Calculated properties

compound & symmetry & case & method & remark & result & experiment \\
\hline
UNI & P4/nmm, no. 129 & two-dimensional (2D) nanosheet, 2 layers & rVV10+SOC & doubtful & average DOS within approximately ±0.2 eV of the Fermi level 0.984 states/eV per atom & - \\
α-SrSiO3 & - & Nb-for-Si substitution (site 2 of 2), 1 in 6 & DFT-PBEsol & doubtful: two programs disagree under PBEsol & largest single-site spin moment (m_max) 0.386 μ_B & - \\
AlGa5AsSb5 & P3m1, no. 156 & neutral vacancy on the Ga sublattice (site 2 of 5), 36-atom cell, from the pure elements & DFT-PBEsol & doubtful & ΔE_f 1.82 eV & - \\
AgIrRu6 & P4/mmm, no. 123 & neutral O interstitial, 32-atom cell, from the pure elements & TM & doubtful: it includes the strain energy of another functional's geometry & ΔE_f 0.10 eV & - \\
GaAlSeS & P-3m1 & sheet, 1 layer & r²SCAN+D3(BJ) & - & formation energy from the elements -0.78 eV atom⁻¹ & - \\
VTi2WC4 (11-20) & R3m, no. 160 & 4.5 Å film & DFT-HSE06 & - & calculated E_gap 0.00 eV & - \\
CuC2N3 & Cmcm, no. 63 & Ir-for-Cu substitution, 1 in 6 & HISS & doubtful & calculated largest energy gap near the Fermi level 1.838 eV & - \\
InGaAl2P4 & Amm2 & neutral In interstitial, 32-atom cell & DFT-PBEsol & - & calculated largest energy gap near the Fermi level 0.715 eV; calculated E_gap (HOMO-LUMO) 0.000 eV & - \\
InPdCa4 (110) & C2/c, no. 15 & 14.5 Å film & MGGAC & - & average DOS within approximately ±0.2 eV of the Fermi level 0.516 states/eV per atom & - \\
Ba2WAlO6 & Fm-3m & Ga substituting for Al, 1 in 4 & DFT-PBEsol & - & substitution energy 2.97 eV & - \\
In2AgSc3 & P4/mmm, no. 123 & - & DFT (LDA) & doubtful: it includes the strain energy of another functional's geometry & formation energy from the elements -0.45 eV atom⁻¹ & - \\
Zn7CdS7Se & P3m1, no. 156 & P-for-Se substitution, 1 in 4 & DFT-HSE06 & - & calculated E_gap (HOMO-LUMO) 0.000 eV & - \\
Ga3Ru2Ca & Cmcm, no. 63 & Au-for-Ru substitution, 1 in 8 & SevenNet-0 (machine-learned potential) & - & substitution energy 0.01 eV & - \\
Co2NdB2 (100) & I4/mmm, no. 139 & 3.5 Å film & DFT-PBEsol & - & specific surface energy 2.60 J/m² & - \\
Ca2YZn3 & P4/mmm & - & DFT-PBEsol & - & min. optical phonon freq. at Γ (imag. as negative) 75.84 cm-1 & - \\
Cu2MgSe2 (10-11) & R-3m, no. 166 & 10.0 Å film & rev-vdW-DF2 & - & conduction band minimum below the vacuum level 4.66 eV & - \\
SnZn8Cu4 & C2/m, no. 12 & Al-for-Zn substitution (14-fold site), 1 in 16 & DFT (LDA) & doubtful: it includes the strain energy of another functional's geometry & substitution energy -0.15 eV & - \\
Sc4HfZr3Ir4Co4 & P-43m & - & TASK & - & calculated E_gap 0.00 eV & - \\
Co8N & Fm-3m & (111) surface, 4.1 Å film & DFT-PBEsol & doubtful & spin polarisation in the vicinity of the Fermi level -26.45 % & - \\
AlTi3Rh6Ir6 & Fmm2, no. 42 & - & DFT-r2SCAN & - & calculated E_gap 0.00 eV & - \\
Al3Ni4Co & Cmmm, no. 65 & - & SevenNet-0 (machine-learned potential) & doubtful: the cell and its end members may not have kept one structure & mixing enthalpy with respect to Cmmm Co5Al3 and Cmmm Ni5Al3 29.71 meV atom⁻¹ & - \\
Co3Si & P63/mmc, no. 194 & Ru-for-Si substitution, 1 in 6 & PET-OMAD-S (machine-learned potential) & - & substitution energy 1.95 eV & - \\
Ti3Se4 & C2/m & (110) surface, 13.3 Å film & HISS & - & average DOS within approximately ±0.2 eV of the Fermi level 0.358 states/eV per atom & - \\
Cr7Nb & C2/m, no. 12 & - & DFT-PBEsol & - & atomic volume 12.0 Å³ per atom & - \\
tetragonal TiSrO3 & - & Zr-for-Sr substitution, 1 in 8 & AM05+U & - & calculated largest energy gap near the Fermi level 2.967 eV; calculated E_gap (HOMO-LUMO) 0.000 eV & undoped TiSrO3 (perovskite, I4/mcm): band gap = 3.26 eV (single crystal, 3 K, optical absorption) \\
AlCu2Ca & R-3m, no. 166 & - & r²SCAN+D3(BJ) & - & atomic volume 18.8 Å³ per atom & - \\
Pt2Fe (11-20) & P63/mmc, no. 194 & 8.6 Å film & DFT-HSE06 & - & average DOS within approximately ±0.2 eV of the Fermi level 0.431 states/eV per atom; largest single-site spin moment (m_max) 3.685 μ_B & - \\
B4PAs2Sb (11-20) & R3m, no. 160 & 5.1 Å film & DFT-PBEsol & - & specific surface energy 1.50 J/m² & - \\
Zr3AlC2 MAX phase & P63/mmc & La substituting for Zr (6-fold site), 1 in 24 & DFT-r2SCAN & - & a-axis length 3.360 Å; unit cell dimension c 20.06 Å; average of the 6 shortest interatomic distances from the doping site 2.558 Å; relative variation of the volume per atom 2.107 % & - \\
ZnNiCoTi (110) & F-43m, no. 216 & 8.1 Å film & DFT-PBEsol & - & specific surface energy 2.11 J/m² & - \\
SrCaAu2Zn2 & P-3m1 & (11-20) surface, 4.5 Å film & r²SCAN+SOC & - & workfunction 3.14 eV & - \\
NbCuTe2 & P21/m & (001) surface, 20.6 Å film & DFT-HSE06 & - & average DOS within approximately ±0.2 eV of the Fermi level 0.215 states/eV per atom & - \\